DFT results

Compound  Symmetry  Functional  Volume per atom [A^3/atom]  experimental value
hexagonal Na3Sb  P63/mmc  MS2  28.5  volume 29.48 Å³/atom (diffraction)